Simulation summary

With PBEsol, we obtain for AgCoSn$_4$ (#123) a volume per atom of 22 A^3/atom.
Calculations on Au2ZnGeTe4 (I-4) with BEEF-vdW yield a volume per atom of 32 A^3/atom.
With PBEsol+D3(BJ), we obtain for O$_2$Rb$_2$Zn (#139) a volume per atom of 21 A^3/atom. When O2Rb2Zn (P21/c) is measured, the volume is 21.15 Å³/atom (diffraction).
With PET-OMat-S (machine-learned potential), we obtain for TiMoN2 (Pmmn) a volume per atom of 10 A^3/atom.
Calculations on Al$_2$InMgSr$_2$ (#8) with PBEsol yield a volume per atom of 27 A^3/atom.
Calculations on Bi2GeO5 (Cmc21) (+2% biaxial strain in the (001) plane) with r2SCAN+rVV10 yield a volume per atom of 15 A^3/atom. In experiments on unstrained Bi2GeO5 (Cmc21), the volume is 14.46 Å³/atom (diffraction).
With PBEsol, we obtain for Al$_3$As$_2$Sb (#119) (P = 2 GPa) a volume per atom of 24 A^3/atom.
With r²SCAN, we obtain for ordered AlAs$_{0.25}$Sb$_{0.75}$ (#38) (P = 3 GPa) a volume per atom of 27 A^3/atom.